Calculations on CdIn2SiO6 [P-6m2] with PBEsol yield an a of 3.460 Å, a c of 12.27 Å, a ρ_calc of 6.083 g cm⁻³ and an average distance from each atom to its closest neighbor of 1.941 Å. As measured, SiO2 (amorphous) has an electron mass of 0.5 m_e (film, tunnelling effective mass, thermally grown thin oxide, Fowler-Nordheim tunnelling). With LDA, we obtain for alpha-quartz SiO2 a me* of 0.49 m₀. As measured, unstrained RbCl (rocksalt, Fm-3m) has a band gap of 8.2 eV (80 K, direct, Γ15(3/2)-Γ1 interband threshold, optical absorption). With r²SCAN, we obtain for RbCl [Fm-3m] (on the lattice of RbBr) a theoretical min. direct gap of 5.149 eV. With MACE-MPA-0 (machine-learned potential), we obtain for TaSi4C5 [Imm2] a ΔEf of -0.07 eV atom⁻¹. Calculations on ε-CoSi with PBEsol yield a mean atomic volume of 10.6 A^3/atom. Calculations on a 2D sheet of GePH6F with PBEsol (remark: doubtful) yield a hole effective mass (harmonic mean over directions) of 4.932 m₀. Calculations on AlB2-type YB2 [P6/mmm] (+2.4% equibiaxial strain in (0001), other strain components zero) with PBE yield a lowest ω_opt(Γ) (< 0 if imaginary) of 329.7 cm⁻¹. When Mg2SiO4 (Pnma) is measured, the volume is 10.37 Å³/atom (diffraction). With rigid-ion Morse (force field), we obtain for forsterite (Mg2SiO4) [Pnma] a mean atomic volume of 10.6 A^3/atom. Calculations on ZnHgSeTe [Pmm2] (-0.5% equibiaxial strain in (100)) with PBE+D3 yield a ΔE vs. the undeformed cell of 0.471 meV/atom and an average in-plane stress (tensile positive) of -0.394 GPa. With PBEsol, we obtain for Li2TaNbO6 [R3] a lowest ω_opt(Γ) (< 0 if imaginary) of 144.3 cm⁻¹, an ε∞ (isotropic average) of 5.379, a polarization-averaged long-wavelength refractive index of 2.319 and a birefringence Δn (ne − no) of 0.004. With r²SCAN, we obtain for Pb2GeSiO8 [P3m1] (with the lattice vectors of Sn2GeSiO8) a theoretical min. direct gap of 0.811 eV. With r²SCAN, we obtain for Ti4GaAl3 [Cmmm] a theoretical band gap Eg of 0.00 eV.